Computed values

Crystal  Symmetry  System  Functional  Remark  Result  experiment
In2CS  P3m1, #156  under biaxial strain of +2% in the (0001) plane  DFT-PBEsol  -  strain normal to the (0001) plane -0.959 %  -
Nb3Ti2CN4  Immm, #71  -  DFT-PBEsol  -  density of states within about 0.2 eV of the Fermi level 0.420 states/eV per atom  -
Sc4InN5 (scandium indium nitride)  C2/m, #12  -0.5% [010] uniaxial strain  DFT-PBEsol  -  lattice constant a 10.54 Å; lattice constant b 3.177 Å; lattice constant c 7.797 Å; density 5.315 g/cm³; mean distance to the nearest neighbour 2.207 Å; shortest distance from In to its first shell of neighbours 2.305 Å  -
AlB3N3P  Imm2, #44  -  HSE06@PBE  -  calculated band gap 1.90 eV  -
Ni2Pd2GeSi3  Pm, #6  under biaxial strain of +1% in the (001) plane  SevenNet-l3i5 (machine-learned potential)  -  volume 14.1 Å³ per atom  -
MgB2F8  P-3m1  -  PBE+D3(BJ)  -  shear modulus (Hill average) 19.39 GPa; Young's modulus (Hill average) 46.45 GPa; elastic constant C11 85.54 GPa; elastic constant C12 25.91 GPa; elastic constant C13 12.93 GPa  -
AlSb (aluminum antimonide)  Cmcm, #63  -  DFT-PBEsol  -  density of states within about 0.2 eV of the Fermi level 0.336 states/eV per atom  -
Fe2PtPd3Ni6  Pmm2  -  MACE-MPA-0 (machine-learned potential)  -  formation energy -0.05 eV per atom  -
MoPBr  P-6m2, #187  constrained to the MoAsBr lattice  DFT (LDA)  -  calculated band gap 0.00 eV  -
Al-Mo-Co compound AlMoCo2  Cmmm, #65  -  DFT-PBEsol  -  density of states within about 0.2 eV of the Fermi level 0.769 states/eV per atom; mean Fermi velocity 2.822 10⁵ m/s  -
AlN (aluminum nitride)  P63/mmc, #194  under 1.5 GPa pressure  rev-vdW-DF2  -  volume 14.6 Å³ per atom  AlN (P63mc) at ambient pressure: volume = 10.43 Å³/atom (diffraction)
S  P3121  -  RPBE+D3  doubtful: it relaxed to a cell whose proportions differ from the given one's by over 8%  calculated band gap 2.16 eV  S (native sulfur, Fddd): band gap = 2.6 eV (approximate)
MgZnSn2O6  Pm  +1.5% uniaxial strain along [010]  rigid-ion Morse (force field)  -  volume 11.7 Å³ per atom  -
SrPbZr2O6  I-42m  -  DFT-PBEsol  doubtful  electron effective mass 0.50 electron masses  -
CdI2-type tin diselenide  -  +1.5% [11-20] uniaxial strain  PBE+D3(BJ)  -  energy relative to the unstrained cell 1.515 meV/atom; uniaxial stress, positive in tension 1.249 GPa  -
RuCuCo  P3m1  -  DFT-PBE  -  magnetic moment 0.00 μB per atom  -